Calculations on the indium gallium selenide InGaSe2 (Cm, No. 8) with PBE+D3(BJ) yield an electron effective mass of 0.08 m_e.
Calculations on the (11-20) surface of WMoN2 (P3m1) (4.4 Å film) with PBE yield a DOS near EF (about ±0.2 eV) of 0.472 states/eV per atom.
With PBEsol, we obtain for TaNb3N4 (Imm2) a ΔHf of -1.31 eV atom⁻¹.
With PBE0@PBE, we obtain for a (11-20)-oriented strontium nitride fluoride surface (R-3m, No. 166) (3.8 Å film) a CBM depth below vacuum of 1.24 eV.
Calculations on CsCl-type iron monoaluminide with PBE+rVV10L yield a DOS near EF (about ±0.2 eV) of 1.122 states/eV per atom, a Fermi-surface average of vF of 3.044 10⁵ m/s, a spin polarization near the Fermi level of -76.38 % and a maximum spin magnetic moment on a single atom of 0.740 μ_B. When FeAl (Pm-3m) is measured, the ordered moment is 0 μB (for Fe).
Calculations on Al2AsSb (P3m1, No. 156) with PBE+D2 (remark: doubtful: it includes the strain energy of another functional's geometry) yield a ΔHf of -0.25 eV atom⁻¹.
With rigid-ion Morse (force field), we obtain for the zirconium tin oxide ZrSn3O8 (I-42m, No. 121) a cell volume per atom of 11.4 A^3/atom.
Calculations on a calcium substitutional on silver (CaAg) in silver tantalum sulfide AgTaS3 (Pnma, No. 62) (25% Ca) with HSE06 (remark: doubtful: the step to a band edge, which was taken from another method's bands, may not hold here) yield a computed HOMO-LUMO gap of 0.000 eV.
Calculations on a platinum substitutional on silver (PtAg) in Mg-Ag compound MgAg (P4/mmm, No. 123) (under +1.5% of biaxial strain in the (001) plane, 1 in 16) with PBE yield a unit cell dimension a of 3.383 Å, a unit-cell parameter c of 3.242 Å, an avg. dopant–NN distance (14 neighbors) of 3.041 Å and an atomic volume change ΔΩ/Ω0 of -1.094 %.
With vdW-DF, we obtain for a bismuth substitutional on niobium (BiNb) in niobium disulfide (P63/mmc, No. 194) (1 in 8) (remark: doubtful: the cells may differ in a second way, such as a distortion that only some of them made, so their differences needn't come from the stated change) a DOS near EF (about ±0.4 eV) of 0.545 states/eV per atom.
Calculations on alpha-gallium oxide with SCAN (remark: doubtful: it includes the strain energy of another functional's geometry) yield a ΔHf of -2.09 eV atom⁻¹. Experiment gives Ga2O3 (β, monoclinic, C2/m) a formation enthalpy of -1089.1 kJ/mol.
Calculations on a (100) slab of indium gallium arsenide InGaAs2 (Pmn21, No. 31) (12.4 Å film) with r2SCAN yield an average nearest-neighbor distance of 2.486 Å, a height difference between the highest and lowest nuclei in the film of 11.13 Å and a closest atom–atom distance of 2.405 Å.
With PBE, we obtain for a (110)-oriented fcc copper surface (7.5 Å film) a computed band gap of 0.00 eV. In experiments on bulk Cu (Fm-3m), the band gap is 0 eV (a metal, no gap).
Calculations on a phosphorus substitutional on silicon (PSi) (next to 1 C) in GeSi3C3Sn (P3m1, No. 156) (1 in 12) with PET-OMAD-S (machine-learned potential) yield a ΔE_sub of 0.00 eV.
With r2SCAN, we obtain for a neutral carbon vacancy (VC) (site 5 of 6) in GeSi6C6Sn (Cm, No. 8) (42-atom cell, from the pure elements) an E_f of 3.66 eV.
Calculations on a (001)-oriented orthorhombic strontium stannate surface (Pnma, No. 62) (8.7 Å film) with PBEsol+D3(BJ) yield an ionization potential of 5.90 eV. Experimentally, SrSnO3 (Pnma) has an ionisation energy of 8.024 eV (film, 11 nm, in situ UPS).